DFT results

half-Heusler niobium iron antimonide by DFT-r2SCAN -> volume 17.3 Å³ per atom
Ti2GaN (titanium gallium nitride) (P6_3/mmc) by DFT-r2SCAN -> volume 12.9 Å³ per atom
HfFe2Si2 (hafnium iron silicide) (Pbcm) by DFT-r2SCAN -> volume 13.2 Å³ per atom
HfTiRu2 (P4/mmm) by DFT-r2SCAN -> volume 15.7 Å³ per atom
intermetallic NaNi4Cd8 (I4/mmm) by DFT-r2SCAN -> volume 17.8 Å³ per atom
FeSi2 (Cmce) by DFT-r2SCAN -> volume 12.2 Å³ per atom; vs experiment: volume = 12.54 Å³/atom (diffraction)
HfMoN (hafnium molybdenum nitride) (P4/nmm) by DFT-r2SCAN -> volume 13.1 Å³ per atom
B2 YRh by DFT-r2SCAN -> volume 19.9 Å³ per atom; vs experiment: volume = 19.77 Å³/atom (diffraction)
PrFe4B4 (praseodymium iron boride) (P4_2/n) by DFT-r2SCAN -> volume 11.0 Å³ per atom
Zn3TeS2 (Cc) by DFT-r2SCAN -> volume 22.3 Å³ per atom
YFe4Si2 (yttrium iron silicide) (Pnnm), NSP calculation by DFT-r2SCAN -> volume 12.9 Å³ per atom
CuGa3P2Te2 (P-4m2) by DFT-r2SCAN -> volume 23.6 Å³ per atom
MgBe2Te3 (magnesium beryllium telluride) (Cmc2_1) by DFT-r2SCAN -> volume 26.0 Å³ per atom
antiperovskite Ti3TlC by DFT-r2SCAN -> volume 15.3 Å³ per atom
Ra3Lu4O9 (radium lutetium oxide) (R-3m) by DFT-r2SCAN -> volume 16.6 Å³ per atom
tetragonal tungsten disilicide (I4/mmm) by DFT-r2SCAN -> volume 13.4 Å³ per atom; vs experiment: volume = 13.48 Å³/atom (diffraction)